Co3Pt (Pm-3m), (111) surface, 8.3 Å film by MEAM (force field) => surface energy σ 1.98 J/m2
GaAl₃N₄ (Pm), Si_Al (site 1 of 3), sublattice concentration 1/12 by r2SCAN => computed largest spacing between adjacent energy levels near the Fermi level 4.000 eV, computed occupied-unoccupied gap 0.000 eV; vs expt.: Al0.75Ga0.25N (alloy, wurtzite, P63mc): band gap 5.25 eV (film, 300 K, deep-UV photoluminescence)
TiVC₂ (P4/mmm), (110) slab, 10.5 Å thin film by PBEsol => electronic density of states near the Fermi level (within about 0.2 eV) 0.440 states/eV per atom
Ga₂AlAs₂Sb (P3m1), Mg_Ga (next to 1 As and 3 Sb), sublattice concentration 1/8 by HSEsol => computed occupied-unoccupied gap 0.000 eV
Al₂PSb (R3m), (112̄0) slab, 8.2 Å thin film by PW91 => computed Eg 0.93 eV
Al₅PAs₃Sb (R3m), neutral Sb_Al (site 5 of 5), 70-atom supercell by PBE+D3(BJ) => computed largest spacing between adjacent energy levels near the Fermi level 0.334 eV, computed occupied-unoccupied gap 0.334 eV
K₂Au₃, (100) film, around 7 angstroms thick, outermost gold swapped out for nickel by PBEsol (remark: doubtful) => electronic density of states near the Fermi level (within about 0.2 eV) 1.353 states/eV per atom
GeSi₅ (P3m1), (112̄0) slab, H-terminated 7.7 Å slab by HSE06@PBE => computed smallest valence-to-conduction band gap at the same k-point 1.846 eV